Simulation summary

monoclinic ZrPtSe2Te2 [#8] by rev-vdW-DF2 => V/N 25.5 Å³/atom
hexagonal BaBi [#194] by optPBE-vdW => V/N 46.0 Å³/atom
orthorhombic Cs2K2ZrSe4 [#21] by GAM => V/N 51.4 Å³/atom
orthorhombic Ag3PO4 [#62] by r2SCAN => V/N 13.9 Å³/atom; vs measured: Ag3PO4 (P-43n): volume = 13.68 Å³/atom (diffraction)
Ba3AlO4F [I4/mcm] by PBEsol => V/N 16.5 Å³/atom
orthorhombic NOCl [#62], under 2 GPa by MACE-MPA-0+D3(BJ) (machine-learned potential) => V/N 17.4 Å³/atom
trigonal BaMgAg2Ta2O8 [#147] by N12 => V/N 14.4 Å³/atom
orthorhombic CsPrCdSe3 [#63], under biaxial strain of -2% in the (001) plane by PBEsol => V/N 30.9 Å³/atom; vs measured: unstrained CsPrCdSe3 (Cmcm): volume = 32.43 Å³/atom (153 K, diffraction)
triclinic C4H5BrN2O [#2], under biaxial strain of -2% in the (001) plane by PET-MAD-S 1.6+D3(BJ) (machine-learned potential) => V/N 10.6 Å³/atom; vs measured: unstrained C4H5BrN2O (P-1): volume = 11.53 Å³/atom (293 K, diffraction)
LiVSe2 [R3m] by PET-OMAD-S (machine-learned potential) => V/N 16.4 Å³/atom
Ta9Cu [Cmmm] by PET-OMat-S (machine-learned potential) => V/N 17.7 Å³/atom
tetragonal AgAlSiTe4 [#82], +0.8% axial strain in the [001] direction by B1WC => V/N 29.5 Å³/atom
monoclinic Sn2BiAsSe2S3 [#8] by PET-OMat-S (machine-learned potential) => V/N 27.5 Å³/atom
K2AlF6 [P-3m1], at 10 GPa by r2SCAN => V/N 11.5 Å³/atom
tetragonal SrMg2Co4Si4 [#121], under 5 GPa by PBEsol => V/N 14.6 Å³/atom
trigonal Ba3MgRh2O8 [#164] by r2SCAN => V/N 15.4 Å³/atom
2H-TaSe2 [P63/mmc], +2.4% uniaxial strain along [1-100] by HSE06+D3(BJ) => V/N 21.0 Å³/atom; vs measured: unstrained TaSe2 (P63/mmc): volume = 21.58 Å³/atom (diffraction)
orthorhombic TiTaIrNi5 [#25], under biaxial strain of -1.5% in the (010) plane by HSE06 => V/N 12.0 Å³/atom
monoclinic As2O5 [#15] by PBEsol => V/N 11.5 Å³/atom; vs measured: As2O5 (P212121): volume = 12.07 Å³/atom (diffraction)
tetragonal P [#136] by CHGNet 0.3.0+D3(BJ) (machine-learned potential) => V/N 17.8 Å³/atom; vs measured: P (Cmce): volume = 19.03 Å³/atom (293 K, diffraction)
tetragonal Sr4In3AuN4 [#107] by PBEsol => V/N 19.5 Å³/atom
triclinic C9H9ClN2O2 [#2] by SevenNet-0+D3(BJ) (machine-learned potential) => V/N 9.6 Å³/atom; vs measured: volume = 10.20 Å³/atom (298 K, diffraction)
orthorhombic Cu7PtAu [#44], under biaxial strain of +1.6% in the (100) plane by EAM (force field) => V/N 12.7 Å³/atom
rhombohedral BaSnO3 [#148], under 20 GPa by rigid-ion Morse (force field) (remark: doubtful: it relaxed to a cell whose proportions differ from the given one's by over 8%) => V/N 14.1 Å³/atom; vs measured: BaSnO3 (Pm-3m) at ambient pressure: volume = 13.87 Å³/atom (diffraction)